According to mBJ, ScNbO4 (Cmmm) has a theoretical VBM–CBM gap of 2.9 eV. Experimentally, ScNbO4 (monoclinic wolframite-type, P2/c) has a band gap of 4.8 eV (powder, UV-vis diffuse reflectance).
At the DFT-PBE level, NbCr3C4 (C2/m) (FM state) shows an a-axis lattice constant of 9.757 Å, a unit-cell parameter b of 3.018 Å, a c-axis lattice parameter of 5.207 Å, a crystallographic density D_x of 6.541 g/cm^3, a mean nearest-neighbour distance of 2.007 Å and a conventional-cell β of 100.5 degrees.
According to DFT (LDA), a 2D slab of PtSeTe (+1% in-plane biaxial strain) has an electronic DOS in a window of about ±0.2 eV centered on the Fermi energy of 0.311 states/eV per atom.
At the DFT (LDA) level, cubic perovskite BaZrO3 (under an applied pressure of 1.5 GPa) shows a lowest zone-center optical phonon frequency (negative if imaginary) of 104.8 cm-1, an orientationally averaged electronic relative permittivity ε_r,∞ of 4.924, a zero-frequency electronic refractive index (directional average) of 2.219 and a birefringence Δn (n_e − n_o) of 0.000. Experiment gives BaZrO3 (Pm-3m) at ambient pressure an electronic permittivity of 4.
At the DFT-PBEsol level, MgZn2Se3 (Imm2) (uniaxial ε_[001] = +4.5%, ε_⊥ = 0) shows an electron band mass of 0.12 m₀.
At the DFT-PBE level, Fe2Co4PbSi (R-3m) ((0001)-plane biaxial strain: +1%) shows a net spin moment of 1.2 Bohr magnetons per atom.
According to DFT-PBEsol, ordered Sn0.25Si0.75O2 (C2/m) ((010)-plane biaxial strain: +1%) has a V/N of 9 Å³/atom.
According to GFN1-xTB (tight binding), InGaN2 (P3m1) (+0.75% biaxial strain in the (0001) plane) has a lowest zone-center optical phonon frequency (negative if imaginary) of 78.82 cm-1.
At the DFT (LDA) level, LaScO3 (P3m1) shows a hole conductivity effective mass (directional harmonic mean) of 1.965 m₀.
According to PBE0@PBE, SnSi5 (Imm2) (under an applied pressure of 1.5 GPa) has a theoretical VBM–CBM gap of 1.5 eV.
At the mBJ level, 15R-ZnS shows a theoretical VBM–CBM gap of 3.8 eV. In the lab, ZnS (phase not stated) shows a band gap of 3.8 eV (direct).
According to DFT-PBEsol, ZrSi3C2Ge2 (Cmm2) (at 5 GPa) has a V/N of 15 Å³/atom.
According to DFT-PBEsol, ordered CdS0.5Te0.5 (Cm) has a crystallographic density D_x of 6.623 g/cm^3, a mean nearest-neighbour distance of 2.694 Å, an a-axis lattice constant of 7.348 Å, a unit-cell parameter b of 3.921 Å, a c-axis lattice parameter of 7.280 Å and a conventional-cell β of 113.2 degrees.
At the DFT-PBEsol level, Ag3Cu3Sn2 (Pmm2) (remark: doubtful: it includes the strain energy of another functional's geometry) shows a formation energy per atom of 0.0 eV per atom.
According to DFT (r2SCAN), C15 NaAu2 has a total DOS at the Fermi energy of 0.224 states/eV per atom.
According to SevenNet-0 (machine-learned potential), ordered Ba0.5Sr0.5RuO3 (P4/mmm) (uniaxial strain ∥ [110]: +2%) has a V/N of 13 Å³/atom.